With DFT (PBEsol), we obtain for cesium hexafluorobromate [R-3m] (-1.5% uniaxial strain along [0001]) a calculated E_gap of 3.9 eV.
With DFT (r2SCAN), we obtain for CMg2NTi4 [P-3m1] (-3% uniaxial strain along [0001], other dimensions held) an average nearest-neighbor distance of 2.322 angstrom, a distance from nitrogen to the closest atom in its first coordination shell of 2.079 angstrom and a longest center-to-vertex distance in the N coordination polyhedron of 2.079 angstrom.
With hybrid DFT (HSE06), we obtain for Al4Cu3Pt [Im-3m] a calculated E_gap of 0.0 eV.
With PET-MAD-S 1.6 (machine-learned potential), we obtain for Al3Zr2 [Fdd2] (-2% biaxial strain in the (001) plane) an E_strain of 10.71 meV per atom and a ⟨σ_∥⟩ (tension positive) of -4.788 GPa.
With rev-vdW-DF2, we obtain for Ga7InS3Se5 [P3m1] (at 1.5 GPa) a volume of 23 Å³/atom.
With SCAN+rVV10, we obtain for Pt2Si [I4/mmm] a volume of 15 Å³/atom. When it is measured, the volume is 15.49 Å³/atom (diffraction).
Calculations on Ca4ClIN2 [R-3m] with BLYP yield a formation enthalpy of -1.8 eV atom⁻¹.
With DFT (r2SCAN), we obtain for perovskite LaNiO3 [R-3c] (+3% biaxial strain in the (0001) plane, other dimensions held) a density of states within about 0.2 eV of the Fermi energy of 0.342 states/eV per atom, an E_strain of 25.29 meV per atom and a ⟨σ_∥⟩ (tension positive) of 11.38 GPa.
With DFT (PBEsol), we obtain for PbZnS2 [I-42d] a volume of 23 Å³/atom.
Calculations on C10H8Br2F2Sb2Pt [P-1] (+1% biaxial strain in the (100) plane) with HSE06+D3 yield a longest center-to-vertex distance in the C coordination polyhedron of 1.398 angstrom and an out-of-plane strain ε_⊥ for the (100) orientation of -0.616 %.
With hybrid DFT (HSE06), we obtain for C2In2TaZr3 [P3m1] a c33 of 247.6 GPa, a c44 of 97.80 GPa, a Poisson's ratio ν_H in the Hill approximation of 0.235, an aggregate compressional wave velocity V_P of 5.624 km s⁻¹, a v_t (polycrystal) of 3.312 km s⁻¹ and a Debye temperature from elastic constants of 421.3 K.
Calculations on MoS4Ti [P-6m2] (-1% biaxial strain in the (0001) plane) with r2SCAN+D3(BJ) yield a density of states within about 0.2 eV of the Fermi energy of 0.236 states/eV per atom, an E_strain of 3.201 meV per atom and a ⟨σ_∥⟩ (tension positive) of -2.623 GPa.